## As2Se3 (C2/m, #12), two-dimensional (2D) nanosheet, 1-layer
rev-vdW-DF2 results
computed band gap: 0.75 eV
expt.: bulk As2Se3 (amorphous): optical gap 1.76 eV (Tauc plot)

## YAl3O6 (C2/c, #15)
r2SCAN results
energy of formation: -3.45 eV per atom

## BaSiSe3 (C2/m, #12)
PBEsol+D3(BJ) results
computed widest gap near the Fermi level: 2.045 eV
computed gap between filled and empty levels: 2.045 eV

## Y3In3Ga2N8 (Pm, #6), neutral Ga vacancy (site 2 of 2), supercell size: 32 atoms
PBEsol results
net spin moment of the cell: 1 μB
largest spin moment on one atom: 0.552 μB

## TaWS2Se2 (P3m1)
r2SCAN+D3(BJ) results
lattice constant a: 3.312 Å
lattice constant c: 12.65 Å

## Ti2RuNi2Al5 (P4/mmm, #123), Si dopant on an Al site (13-fold site), 1/20 substitution
r2SCAN results
lattice constant a: 2.902 Å
lattice constant c: 16.40 Å
mean distance from the doped site to its 13 nearest neighbours: 2.698 Å
change in volume per atom: -0.494 %

## HfTiS4 (Imma, #74)
LDA results
volume: 19.5 Å³ per atom

## MgNi6As2P2 (Amm2)
LDA results
density of states within about 0.4 eV of the Fermi level: 0.555 states/eV per atom

## MnCo5Ga6 (Immm), (001) surface, 18.0 Å film
PBEsol results
net moment: 0.18 μB per atom

## Pd3Au (I4/mmm, #139), (100) facet, 5.9 Å slab
r2SCAN results
mean distance to the nearest neighbour: 2.777 Å
distance between the film's outermost nuclei: 4.023 Å
shortest distance between two atoms: 2.765 Å

## Y3AsS2 (Immm, #71)
r2SCAN results
energy of formation: -2.18 eV per atom

## La2IrSn8 (Cmmm, #65)
MS-B86bl results
density of states within about 0.4 eV of the Fermi level: 0.425 states/eV per atom

## Zr2Zn3 (Cmcm, #63), (001) facet, 8.4 Å slab
HSE06 results
remark: doubtful: it includes the strain energy of another functional's geometry
surface energy: 1.69 J/m²

## Heusler FeCo2In
PBEsol results
volume: 12.7 Å³ per atom
expt.: volume 11.67 Å³/atom (diffraction)

## HfTe3 (P21/m)
MGGAC results
density of states within about 0.4 eV of the Fermi level: 0.246 states/eV per atom

## BaCaPt2Ga2 (P-3m1, #164), (11-20) facet, 4.4 Å slab
vdW-DF results
remark: doubtful
density of states within about 0.2 eV of the Fermi level: 0.217 states/eV per atom